Simulation summary

AlF3 (P21/m) by r2SCAN -> volume per atom 13 Å3/atom [expt.: AlF3 (R-3c): volume 10.90 Å³/atom (diffraction)]
In3Al3SiS8 (P222, no. 16), spin-restricted by r²SCAN+rVV10 -> ΔHf -0.9 eV/atom
SrTiO3 (P63/mmc) by r²SCAN+U+rVV10 -> mass per unit volume 4.97 g/cm^3, ΔE vs. competing phases 52 meV atom⁻¹ [expt.: SrTiO3 (Pm-3m): density 5.13 g/cm³ (specific gravity)]
KYZrO4 (Pmmn, no. 59) by r2SCAN -> bulk modulus 63 GPa
AlRuSi14N32 (P1) by r2SCAN -> net spin moment 0.0 μ_B/atom
willemite (zinc orthosilicate) by derived from the study of a defect (r²SCAN, against HSE06's band edges), and from the study of self-trapping (r²SCAN, with the carrier's self-interaction removed) -> reaction energy for replacement of a hole by a proton -1.46 eV
MgAlSbSe (R3m), neutral Se vacancy by r²SCAN+rVV10 -> total magnetic moment change ΔM upon vacancy formation 0.00 μB
Al2SbAs (C2, no. 5) by r²SCAN+rVV10 -> ΔHf -0.4 eV/atom
KLa3Ga4 (Pmmn) by r²SCAN+rVV10 -> ΔHf -0.6 eV/atom
LuScC (C2/m, no. 12) by r2SCAN (remark: the magnetic order is undecided) -> largest atomic magnetic moment 0.03 μB, magnetic polarization J 0.04 T, magnitude of the spin polarisation P at the Fermi energy 32 %
Cd6Zn(SH)S6Cl (Pmn21) by a fit to the RPA's screening (on r²SCAN's bands) -> range-separation parameter 1.22 Å⁻¹
HfGe2MoTe3O2F16 (P1, no. 1) by r²SCAN+rVV10 -> bulk modulus 21 GPa
BaAc9Ge2Se8 (P4/nmm, no. 129) by r2SCAN -> G-modulus 33 GPa, tensile modulus 84 GPa
Zr3Ta2Ga3C (P6_3/mcm, no. 193), pH: 7 by a Pourbaix diagram (r²SCAN, with tabulated energies of ions and oxides) -> thermodynamic driving force for aqueous decomposition at pH 7 and a potential of 1.23 V 7.38 eV/atom, fraction of non-O, non-H atoms dissolved or released as gas at pH 7 and 1.23 V 11 %, volume of oxygen-bearing solid decomposition products relative to the original volume at 1.23 V and pH 7 1.7
Rb13Ag2P5 (P-3m1), neutral Ag vacancy by r²SCAN+rVV10 -> total magnetic moment change ΔM upon vacancy formation 1 μB
Mo2RuB2 (P4/mbm, no. 127) by r2SCAN -> mass per unit volume 9.44 g/cm^3, ΔE vs. competing phases 91 meV atom⁻¹, cohesive energy 6.30 eV/atom, density of states at the Fermi level 0.54 per eV per atom
CsZr6Nb6Ge12Sb8Te4 (Fmmm, no. 69) by r²SCAN+rVV10 -> weighted surface energy γ̄ (Wulff shape) 0.47 J/m², Wulff area ratio A_{hkl}/A_total for the dominant form 73 %, flatness of the minimum-surface-energy crystal shape 5.34, elongation of the equilibrium crystal shape 1.01, degree of sphericity of the equilibrium crystal habit 0.60, 5 nm particle formation energy -0.474 eV/atom
BiSc3Ge6Te12 (P-1, no. 2) by r2SCAN -> net spin moment 0.0 μ_B/atom
Ba8Sr8Y8Al5Si3O37N3 (P1, no. 1), site: Y1 by PBEsol, at the ground state's structure -> Ce(III) 5d level depth below EC (est.) 0.74 eV
yttrium oxyorthogermanate (C2/c, no. 15) by r²SCAN, without spin-orbit coupling, at 300 K -> electron density-of-states effective mass 0.48 mₑ, hole DOS mass 7.24 mₑ
Cu16Zn8Sn7GeTe7Se24S (Cm, no. 8) by HSEsol -> ΔHf -0.5 eV/atom
Sr16CuHf15O45F3 (P1, no. 1) by r2SCAN -> volume per atom 14 Å3/atom
ScIn3P4 (P63mc) by r²SCAN+rVV10 -> net spin moment 0.0 μ_B/atom
NaFe10Co12Bi2 (Pmma, no. 51) by r2SCAN -> volume per atom 14 Å3/atom
Sr7Nb2O12 (P2/c), (100) surface by r2SCAN -> valence band maximum below the vacuum level 4.2 eV
BaCaSi (Pnma, no. 62) by DD-RSH-CAM with spin-orbit coupling -> calculated Eg 0.6 eV
IrAu7Zn8Sn8 (P-42m, no. 111), (001) face by RPBE (remark: relaxed again to a volume 8% larger than its try's) -> DFT (RPBE) adsorption energy for H* 0.26 eV, DFT (RPBE) adsorption energy for S* -0.64 eV, RPBE adsorption energy difference E_ads(H) − E_ads(S) 0.91 eV
Ra2OsO6 (Fm-3m, no. 225) by r2SCAN -> net spin moment 0.0 μ_B/atom
SrPdF4 (I4/mcm, no. 140) by r2SCAN -> calculated Eg 1.7 eV
Y6IrO12 (R-3, no. 148) by HSE06 -> calculated Eg 2.2 eV
BiZnO3 (R3, no. 146) by r2SCAN -> mass per unit volume 8.44 g/cm^3, ΔE vs. competing phases 116 meV atom⁻¹, cohesive energy 3.65 eV/atom
Sc2AsSe (R-3m) by PBEsol -> G-modulus 57 GPa, tensile modulus 141 GPa